DFT results

Formula	Space group	System	Functional	Remark	Result	experiment
ordered In0.25Sc0.75N	R3m	+2.4% biaxial strain in the (0001) plane	DFT-HSE06	-	calculated band gap 2.74 eV	-
NbVIr10	C2/m	-	PET-MAD-S 1.6 (machine-learned potential)	-	lowest optical-branch frequency at the BZ center (negative for an imaginary mode) 80.84 cm-1	-
HfCr4Ga3	P4/mmm	-	PET-OMat-S (machine-learned potential)	-	heat of formation 0.09 eV atom⁻¹	-
AgGa2S3Br	Cm	-	DFT (LDA)	doubtful	harmonic average of the effective mass of holes over crystal directions 1.045 m₀	-
HgS	Pm-3m	-	DFT (LDA)	-	V/N 18.9 A^3/atom	HgS (F-43m): volume 25.05 Å³/atom (diffraction)
MoCu3RuNi3	Aem2	-	vdW-DF	-	DOS within ~0.4 eV of EF 1.031 states/eV per atom	-
Ba2Y2O5	P21/c	on the lattice of Ba2Bi2O5	DFT-r2SCAN	doubtful: a control may not isolate what it is meant to, or may not be quite as described	strong optical absorption onset E_onset at 10 μm⁻¹ 4.704 eV; reflectance at 589 nm 11.89 %; n(589 nm) 2.052; n(193 nm) 2.410; imaginary refractive index (193 nm) 1.137	-
Zn4Hg3Se3Te4	R3m	-	DFT-r2SCAN	-	lattice parameter a 4.317 Å; length of lattice vector c 75.11 Å; D_calc 6.617 g/cc; mean distance to the closest neighbouring atom 2.616 Å; smallest first-neighbour distance of selenium 2.457 Å; maximum distance from Se to its first-shell neighbors 2.650 Å	-
NiCu6	Fmmm	-	DFT-HSE06	-	V/N 11.8 A^3/atom	-
Nb3Al2	P4/mbm	at 5 GPa	DFT-r2SCAN	-	ΔV/V -2.806 %	-
SrMgAg2In2	P-3m1	-	DFT-PBEsol	-	lowest optical-branch frequency at the BZ center (negative for an imaginary mode) 51.84 cm-1	-
MgTaIr2	Fm-3m	-	DFT-r2SCAN	-	V/N 15.5 A^3/atom	-